Computed values

[r²SCAN] (110)-oriented SiS2 surface [I-4]: surface energy per unit area = 0.19 J/m^2
[r²SCAN+rVV10] (20-1)-oriented PdSiSe3 surface [C2/m]: surface energy per unit area = 0.17 J/m^2
[r²SCAN] Pb [P63/mmc]: volume = 31.1 Å^3/atom; vs observed: Pb (Fm-3m): volume = 30.32 Å³/atom (diffraction)
[r²SCAN+U] Y6Cu11O24 [P-1]: incompressibility = 155 GPa
[r²SCAN] CaBi6S4 [P-3m1]: incompressibility = 27 GPa
[r²SCAN] (11-21)-oriented VFe2Al3 surface [P-3m1]: electron work function = 4.44 eV
[r²SCAN+rVV10] PbHg2Te4 [I-4]: volume = 35.1 Å^3/atom
[GGA-PBEsol] LiLuIr2Sn2 [P63/mmc]: magnetic moment = 0.00 μ_B/atom
[r²SCAN, with independent particles] TiPt2Zn [Fm-3m]: extinction coefficient k of the film at 193 nm = 2.33, film RI at 193 nm = 1.33, layer thickness d (OD = 3, λ = 193 nm) = 47 nm
[r²SCAN+U] Ca2CrNbO6 [P21/c]: G = 104 GPa, tensile modulus = 261 GPa
[r²SCAN] Nb9PS8 [P-6m2]: density = 6.62 g/cm3, ΔE vs. competing phases = 87 meV atom⁻¹, cohesive energy per atom = 5.81 eV/atom, DOS at EF = 0.60 per eV per atom
[HSE] Ca2La3Nb3O14 [P1]: calculated E_gap = 4.75 eV
[r²SCAN] CaIn2SnN4 [I-42m]: calculated minimum direct band gap = 0.83 eV
[r²SCAN+rVV10] Cs2MgGeTe4 [C2]: calculated minimum direct band gap = 1.62 eV
[r²SCAN] Fe3Ag3Zn2 [P4/mmm]: incompressibility = 120 GPa
[r²SCAN] LiSc2Ag [F-43m]: volume = 19.1 Å^3/atom